Calculations on Al2LiB6 [P6/mmm] with PET-OMAD-S (machine-learned potential) (remark: without LO-TO splitting) yield a highest Γ-point phonon frequency of 912 cm⁻¹.
With hybrid DFT (HSE06), we obtain for VGaO4 [I41/amd] a V/N of 11.4 Å³ per atom.
With DFT (PBEsol), we obtain for RhLi2Cs2O4 [Immm] a V/N of 15.6 Å³ per atom.
With vdW-DF-cx, we obtain for rocksalt HfN (remark: doubtful: it includes the strain energy of another functional's geometry) a structural energy difference relative to the P63/mmc form of -33.16 meV atom⁻¹.
With DFT (r2SCAN), we obtain for ordered SrAl0.5Ga0.5SnH [P3m1] a ρ_calc of 4.767 g/cm³, a nearest-neighbor distance averaged over all atoms of 2.182 angstrom, a lattice parameter a of 4.473 angstrom, a lattice parameter c of 20.56 angstrom and a mean distance between the strontium site and the 3 closest atoms of 2.616 angstrom.
Calculations on Ti2Mn2CSi2 [I4/mmm] (cell parameters taken from Mn2Zr2CSi2) with DFT (PBEsol) yield an elastic tensor component C13 of 31.53 GPa, an elastic tensor component C33 of 199.0 GPa, an elastic tensor component C44 of 53.96 GPa, a highest spin moment of any atom of 0.995 Bohr magnetons, a Poisson's ratio νH in the Hill approximation of 0.222 and an aggregate compressional wave velocity VP of 6.816 km s⁻¹.
Calculations on In6CN2 [C2/m] (on the lattice of Sc6CN2) with DFT (r2SCAN) yield a nearest-neighbor distance averaged over all atoms of 2.302 angstrom and a mean distance between the indium site and the 3 closest atoms of 2.324 angstrom.
With DFT (PBEsol), we obtain for Ti3Sb [Pm-3n] (-1.6% biaxial strain in the (001) plane) a V/N of 16.7 Å³ per atom. As measured, unstrained Ti3Sb (Pm-3n) has a volume of 17.76 Å³/atom (diffraction).
With hybrid DFT (HSE06), we obtain for Ga2ZnS4 [Fd-3m] a V/N of 18.7 Å³ per atom.
Calculations on ordered Mg0.25Hg0.75Se0.75Te0.25 [Amm2] with BLYP yield an enthalpy of formation of -0.58 eV/atom.
With mBEEF, we obtain for TiSe5 [Cmcm] a R(589 nm) of 47.73 %, a real part of the complex refractive index at 589 nm of 2.426, an extinction coefficient k at 589 nm of 2.613, a real part of the complex refractive index at 193 nm of 1.008 and an extinction coefficient k at 193 nm of 1.495.
Calculations on CoLaO3 [R-3c] ((0001)-plane biaxial strain: +1%) with DFT (r2SCAN) yield a calculated smallest valence-to-conduction band gap at the same k-point of 0.595 eV. Measurements on unstrained CoLaO3 (rhombohedral distorted perovskite, R-3c) find a band gap of 0.6 eV.
With BLYP, we obtain for SnIrHfLi [F-43m] an elastic tensor component C44 of 86.70 GPa, a Poisson's ratio νH in the Hill approximation of 0.302, an aggregate compressional wave velocity VP of 4.311 km s⁻¹, a polycrystalline transverse sound velocity of 2.295 km s⁻¹ and an elastic Debye temperature θD of 293.5 K.
With r2SCAN+D3(BJ), we obtain for TaS2 [R-3m] (+3.6% uniaxial strain along [11-20], other dimensions held) an average DOS within approximately ±0.2 eV of the Fermi level of 0.548 states/eV per atom, an E_strained − E_unstrained of 12.19 meV atom⁻¹ and a uniaxial stress σ (positive in tension) of 5.476 GPa.
Calculations on FeWTa2 [P4/mmm] (spin polarization neglected) with DFT (r2SCAN) yield a calculated E_gap of 0.00 eV.
Calculations on C4H12F4O2Se2Sn2 [P-1] (at 2 GPa) with r2SCAN+D3(BJ) yield a V/N of 10.6 Å³ per atom.
With hybrid DFT (HSE06), we obtain for ordered In0.25Ga0.75P [P-4m2] a calculated E_gap of 2.22 eV.
Calculations on PdV4 [Fmmm] (at 12 GPa) with hybrid DFT (HSE06) yield an average DOS within approximately ±0.2 eV of the Fermi level of 0.712 states/eV per atom, a G_VRH of 51.80 GPa, a VRH Young's modulus of 145.4 GPa, a Poisson's ratio νH in the Hill approximation of 0.404, an aggregate compressional wave velocity VP of 6.303 km s⁻¹ and a polycrystalline transverse sound velocity of 2.531 km s⁻¹.
With DFT (r2SCAN), we obtain for NbAg3SeTe3 [Ima2] (ordered Cm structure with 42% unlike-atom pairs) an enthalpy of formation of -0.36 eV/atom.
Calculations on Al5CuAgRh [P3m1] with DFT (PBEsol) yield an enthalpy of formation of -0.31 eV/atom.
With DFT (PBEsol), we obtain for NiPt5 [P4/mmm] (FM state) a lattice parameter a of 2.745 angstrom, a lattice parameter c of 11.36 angstrom, a ρ_calc of 20.06 g/cm³ and a nearest-neighbor distance averaged over all atoms of 2.662 angstrom.
Calculations on CsCd4Bi3 [P4/mmm] with DFT (PBEsol) yield an average DOS within approximately ±0.2 eV of the Fermi level of 0.208 states/eV per atom.
Calculations on InAgTe2 [Amm2] with DFT (PBEsol) yield a V/N of 33.2 Å³ per atom. Experiment gives InAgTe2 (I-42d) a volume of 33.02 Å³/atom (diffraction).
Calculations on ordered Hg0.25Cd0.75S0.5Se0.5 [R3m] with PET-OMat-S (machine-learned potential) yield a lowest zone-centre optic mode frequency (negative when imaginary) of 24.05 cm⁻¹.